Calculated properties

compound	symmetry	system	measured	theory	remark	result
CoPtGeSi	Pmn21	-	-	PBE	-	average DOS within approximately ±0.2 eV of the Fermi level 0.212 states/eV per atom
Co9MnPt2	P-3m1	-	-	SevenNet-l3i5 (machine-learned potential)	-	G_VRH 91.52 GPa; isotropic Young's modulus in the Voigt–Reuss–Hill (VRH) scheme 235.5 GPa; C11 357.6 GPa; C12 120.8 GPa; C13 81.29 GPa; C33 374.7 GPa
BN	-	sheet, +2.25% biaxial strain in its plane	-	MACE-MPA-0 (machine-learned potential)	-	lowest q = 0 optical phonon frequency ν_opt (minus sign if imaginary) 541.2 1/cm
filled skutterudite Fe4LaSb12	-	-	-	PBE	-	average DOS within approximately ±0.4 eV of the Fermi level 0.338 states/eV per atom; spin polarization near the Fermi level -49.66 %; largest single-site spin moment (m_max) 0.355 μ_B
Ge4Si3Sn	Pmm2	biaxially strained by -1.5% in the (001) plane	-	GFN1-xTB (tight binding)	doubtful: the gap is so narrow that the bands may be crossed or inverted	theoretical VBM–CBM gap 0.04 eV
Sn3Mo3C4Ge2	P3m1	-	-	r2SCAN+rVV10	-	crystal density 7.029 g/cm3; average nearest-neighbor distance ⟨d_NN⟩ 2.188 Å; lattice parameter a 3.523 Å; unit cell dimension c 18.41 Å; average distance from the Mo site to its first coordination shell 2.078 Å
cubic zinc sulphide	-	biaxially strained by +1% in the (001) plane	unstrained ZnS (F-43m): volume = 19.78 Å³/atom (diffraction)	PET-OMAD-S (machine-learned potential)	-	volume per atom 19.4 Å³/atom
CoFeNi2	Pmm2	biaxially strained by +0.8% in the (010) plane	-	WC	-	average DOS within approximately ±0.4 eV of the Fermi level 0.808 states/eV per atom; spin polarization near the Fermi level -50.38 %; largest single-site spin moment (m_max) 2.839 μ_B
HfZrNbN3	Imm2	-	-	PET-OMat-S (machine-learned potential)	without LO-TO splitting	top zone-centre optical mode 532 1/cm
Nb3VO8	C222	-	-	r²SCAN	-	theoretical VBM–CBM gap 0.00 eV
S3Se5Sn4	P3m1	-	-	r2SCAN+D3(BJ)	doubtful: it includes the strain energy of another functional's geometry	E_rel (reference: Cm ordering, 58% unlike pairs) 3.416 meV per atom
lutetium	P63/mmc	-	-	PBEsol	-	average DOS within approximately ±0.2 eV of the Fermi level 1.609 states/eV per atom; average Fermi velocity 3.296 10⁵ m/s
Ni3In	Pm-3m	-	a = 3.75 Å (powder)	PBE	-	crystal density 9.201 g/cm3; average nearest-neighbor distance ⟨d_NN⟩ 2.648 Å; lattice parameter a 3.744 Å; average distance from the Ni site to its 12 nearest neighbors 2.648 Å
Al5Co2PtRu2	P4mm	uniaxial strain ε = -1.2% along [001]	-	MACE-MPA-0 (machine-learned potential)	-	elastic strain energy 1.471 meV per atom; tension-positive uniaxial stress -3.080 GPa
Bi2In3P	P3m1	-	-	PET-OMat-S (machine-learned potential)	-	lowest q = 0 optical phonon frequency ν_opt (minus sign if imaginary) 17.94 1/cm
TaTiRu3Co3	P4mm	-	-	MACE-MPA-0 (machine-learned potential)	-	volume per atom 13.3 Å³/atom
Al2AsSb	P3m1	(0001)-plane biaxial strain: -3%, cell clamped out of plane	-	PET-OMat-S (machine-learned potential)	without LO-TO splitting	top zone-centre optical mode 367 1/cm
CoPd3	Pm-3m	-	-	PBEsol	-	lattice parameter a 3.798 Å; crystal density 11.46 g/cm3; average nearest-neighbor distance ⟨d_NN⟩ 2.686 Å
TiTaNbCo9	P4mm	+2.4% biaxial strain in the (001) plane	-	PBE	-	average DOS within approximately ±0.4 eV of the Fermi level 1.166 states/eV per atom
CaCdO2	P4/mmm	-	-	PBEsol	-	volume per atom 13.2 Å³/atom
alpha-GeSe	Pnma	-	band gap = 1.16 eV (orthorhombic)	r2SCAN+rVV10	-	theoretical VBM–CBM gap 0.80 eV
Mg5ZnO6	P-3m1	-	-	PBEsol	-	E_form -2.58 eV/atom
Ag3In2CoO6	C2/m	-	-	PBEsol	-	volume per atom 13.2 Å³/atom
Ge3Si	C2/m	biaxially strained by -3% in the (001) plane	-	Tersoff (force field)	-	elastic strain energy 22.75 meV per atom; average in-plane normal stress (+ tensile, − compressive) -5.726 GPa